CoCu6Al7 (space group P2/m), -0.75% biaxial strain in the (001) plane | DFT (PBEsol) (remark: doubtful: the k-mesh, or the interpolation on it, may be too coarse) | density of electronic states g(E) within roughly 0.4 eV on either side of the Fermi level 0.252 states/eV per atom
SnSi₇C₃Ge₅ (space group R3m), +0.75% shear deformation between [11̄00] and [112̄0] | DFT-LDA | density of electronic states g(E) within roughly 0.4 eV on either side of the Fermi level 0.107 states/eV per atom
TaW4MoAs6 (space group P3m1) | optB88-vdW | density of electronic states g(E) within roughly 0.4 eV on either side of the Fermi level 0.979 states/eV per atom
Ti₃Rh₆MnFe₂ (space group C2/m) | DFT (PBEsol) (remark: not the ground state) | density of electronic states g(E) within roughly 0.4 eV on either side of the Fermi level 1.041 states/eV per atom | degree of spin polarisation around E_F -20.95 % | maximum site-projected spin moment 3.022 Bohr magnetons
Co₆PtGe₄ (space group P3m1), (0001) biaxial strain, ε = -1.5% | DFT (PBEsol) | density of electronic states g(E) within roughly 0.4 eV on either side of the Fermi level 1.070 states/eV per atom | degree of spin polarisation around E_F -34.58 % | maximum site-projected spin moment 1.318 Bohr magnetons | E_strained − E_unstrained 5.930 meV per atom | average in-plane stress (tensile positive) -4.803 GPa
In₃TiSn₂O₆ (space group C2/m), 56% unlike-species pairs, C2/m ordering | DFT (r2SCAN) | density of electronic states g(E) within roughly 0.4 eV on either side of the Fermi level 0.161 states/eV per atom | relative energy vs. the C2/m ordering with 67% heteroatomic pairs -22.56 meV per atom
CrVO4-type PVO4 (space group Cmcm), spins 90° spiral | DFT (PBEsol) | density of electronic states g(E) within roughly 0.4 eV on either side of the Fermi level 0.455 states/eV per atom | maximum site-projected spin moment 1.832 Bohr magnetons | relative energy (FM start = 0) -6.351 meV per V atom [observed: PVO4 (Cmcm): ordered moment 0.8 μB (for V, 2 K, neutron powder diffraction)]
Al₂B₅N₄P₃ (space group Imm2) | OFR2 | density of electronic states g(E) within roughly 0.4 eV on either side of the Fermi level 0.175 states/eV per atom
Ru₄PtNi (space group Pm) | HSEsol | density of electronic states g(E) within roughly 0.4 eV on either side of the Fermi level 0.799 states/eV per atom
In₇NAs₃Bi₃ (space group R3m) | DFT (r2SCAN) | density of electronic states g(E) within roughly 0.4 eV on either side of the Fermi level 0.153 states/eV per atom
NbW₄CrN₆ (space group P6̄m2), ↑↓↑↓ spin stacking of (101̄0) planes | DFT (r2SCAN) | density of electronic states g(E) within roughly 0.4 eV on either side of the Fermi level 0.358 states/eV per atom | maximum site-projected spin moment 3.114 Bohr magnetons
Ir₃Cd₇ (space group Im3̄m), ε_biax = -1.5% in the (111) plane, all other strains zero | OFR2 | density of electronic states g(E) within roughly 0.4 eV on either side of the Fermi level 0.491 states/eV per atom
Zr₂Pt₂Te₃Se₅ (space group Pm), uniaxial strain ε = -0.8% along [010] | DFT-LDA | density of electronic states g(E) within roughly 0.4 eV on either side of the Fermi level 0.226 states/eV per atom
Pt₄CoNi (space group P4/nmm), +4.5% shear deformation between [110] and [001] | DFT (r2SCAN) | density of electronic states g(E) within roughly 0.4 eV on either side of the Fermi level 0.853 states/eV per atom | degree of spin polarisation around E_F -47.27 % | maximum site-projected spin moment 2.196 Bohr magnetons
YScZr₆Cu₄ (space group Pmm2) | hybrid DFT (HSE06) | density of electronic states g(E) within roughly 0.4 eV on either side of the Fermi level 0.723 states/eV per atom
CoNiAl₁₂ (space group P1̄), uniaxial strain ε = +2.4% along [001] | DFT (r2SCAN) | density of electronic states g(E) within roughly 0.4 eV on either side of the Fermi level 0.376 states/eV per atom
AgFe2SbTe4 (space group Aem2) | DFT (PBEsol) (remark: not the ground state) | density of electronic states g(E) within roughly 0.4 eV on either side of the Fermi level 0.950 states/eV per atom | degree of spin polarisation around E_F -46.86 % | maximum site-projected spin moment 2.550 Bohr magnetons | ΔE relative to the I4̄2m configuration -7.138 meV per atom
CrAl₄ (space group I4/m), non-spin-polarized | DFT (PBEsol) | density of electronic states g(E) within roughly 0.4 eV on either side of the Fermi level 0.560 states/eV per atom | total energy with respect to the ferromagnetically initialized calculation 15.16 meV per Cr atom
YZn₂AlGa (space group P222₁) | r2SCAN-L | density of electronic states g(E) within roughly 0.4 eV on either side of the Fermi level 0.246 states/eV per atom
Ti₂Rh₂Co₂ZnAl (space group Pmmm) | HSE03 | density of electronic states g(E) within roughly 0.4 eV on either side of the Fermi level 0.478 states/eV per atom
Rh3Ni3Ru2Al8 (space group P4/mmm) | DFT (PBEsol) | density of electronic states g(E) within roughly 0.4 eV on either side of the Fermi level 0.348 states/eV per atom | shear modulus (VRH average) 100.1 GPa | E_VRH 257.4 GPa | C11 350.8 GPa | C12 98.97 GPa | C13 145.7 GPa
ordered In₀.₂₅Al₀.₇₅As (space group Cmmm) | hybrid DFT (HSE06) | density of electronic states g(E) within roughly 0.4 eV on either side of the Fermi level 0.335 states/eV per atom
Ru₇GeSi₆ (space group P4/mmm) | DFT (PBEsol) | density of electronic states g(E) within roughly 0.4 eV on either side of the Fermi level 0.173 states/eV per atom
V4CdO10 (space group Amm2) | DFT (PBEsol) | density of electronic states g(E) within roughly 0.4 eV on either side of the Fermi level 0.244 states/eV per atom | degree of spin polarisation around E_F 83.10 % | maximum site-projected spin moment 0.546 Bohr magnetons